Simulation summary

RbNa₂AgSO (Pmn2₁) by SevenNet-l3i5 (machine-learned potential) → Debye temperature from elastic wave velocities 209.9 K
In₂BiSbS₂ (Cm), -2% uniaxial strain along [010] by HSE06+D3(BJ) → atomic volume 27.4 Å³/atom
InGa₃Te₂Se₂ (R3m) by r2SCAN+D4 (remark: without LO-TO splitting) → highest-frequency Γ mode without LO–TO splitting 290 cm^-1
CdRhNiSn (F-43m) by rMS-RPBEl → DOS within ~0.2 eV of E_F 0.671 states/eV per atom, Fermi velocity averaged over the Fermi surface 5.067 10⁵ m/s
Zr₂C (zirconium carbide) (P-3m1) by DFT-HSE06 → calculated band gap 0.00 eV
LiAlI4 (I-4) by DFT-PBEsol → lowest ω_opt(Γ) (< 0 if imaginary) 28.44 cm^-1
ScGaAl₂N₄ (scandium gallium aluminum nitride) (R3m) by LAK (remark: doubtful: it includes the strain energy of another functional's geometry) → formation energy -1.33 eV/atom
Ca₂MgN₂ (calcium magnesium nitride) (C2/m) by r2SCAN+rVV10 → atomic volume 17.1 Å³/atom
intermetallic YPd (Cmcm), -2.4% uniaxial strain along [010] by DFT-PBEsol → calculated band gap 0.00 eV
PbZn3Se3Te (Pmm2) by HISS (remark: doubtful) → harmonic average of the effective mass of holes over crystal directions 0.353 m_e
cotunnite HfO₂ (Pnma) by DFT-HSE06 → calculated band gap 4.91 eV; vs lab value: HfO2 (P21/c): band gap = 5.9 eV
Sr₂BaBN₃ (P4/mmm) by vdW-DF3-opt2 (remark: without LO-TO splitting) → highest-frequency Γ mode without LO–TO splitting 1639 cm^-1
CsK₄CuO₂Se (P4/mmm) by PBEsol+D3 → calculated direct gap E_g,dir 1.236 eV
In3Li (Pm-3m) by DFT-r2SCAN → calculated band gap 0.00 eV
Sc4P3N (Pm-3m) by PET-OMat-S (machine-learned potential) → atomic volume 17.2 Å³/atom
zinc-blende CdTe (F-43m) by LDA (VWN) → calculated band gap 0.40 eV; vs lab value: band gap = 1.56 eV (0 K)
Li₂O (lithium oxide) (P4₂/mnm), +3% biaxial strain in the (001) plane, other dimensions held by HSEsol → calculated band gap 4.64 eV; vs lab value: unstrained Li2O (Fm-3m): band gap = 8.0 eV (single crystal)
intermetallic HfPdZn₄ (P4/mmm) by PET-MAD-S 1.6 (machine-learned potential) → Voigt–Reuss–Hill shear modulus 39.84 GPa, E_Hill 106.2 GPa, elastic stiffness constant C11 128.0 GPa, elastic stiffness constant C12 99.68 GPa, elastic stiffness constant C13 89.15 GPa, elastic stiffness constant C33 140.2 GPa
intermetallic SrGa₂ (I4₁/amd) by DFT-r2SCAN → ρ 5.003 g cm⁻³, mean nearest-neighbour distance 2.824 Å, cell parameter a 4.436 Å, lattice constant c 15.32 Å, average distance from the Ga site to its 3 nearest neighbors 2.557 Å
zircon-type LuPO₄ (I4₁/amd), +3% uniaxial strain along [001] by DFT-r2SCAN → cell parameter a 6.732 Å, lattice constant c 6.133 Å, ρ 6.450 g cm⁻³, mean nearest-neighbour distance 1.661 Å, shortest Lu nearest-neighbour distance 2.241 Å, longest Lu bond length in the first coordination shell 2.405 Å; vs lab value: unstrained LuPO4 (I41/amd): density = 6.53 g/cm³; unstrained LuPO4 (zircon, I41/amd): a = 6.792, c = 5.955 Å
TlMgAlCl₆ (thallium magnesium aluminum chloride) (P312) by DFT-PBEsol → calculated band gap 4.29 eV
HfSn2O6 (P-31m) by DFT-HSE06 → calculated band gap 4.86 eV
KLaZr₂O₆ (potassium lanthanum zirconium oxide) (P4/mmm) by DFT-PBEsol → atomic volume 13.9 Å³/atom
AgCu2AsTe4 (I-42m) by DFT-HSE06 → atomic volume 28.2 Å³/atom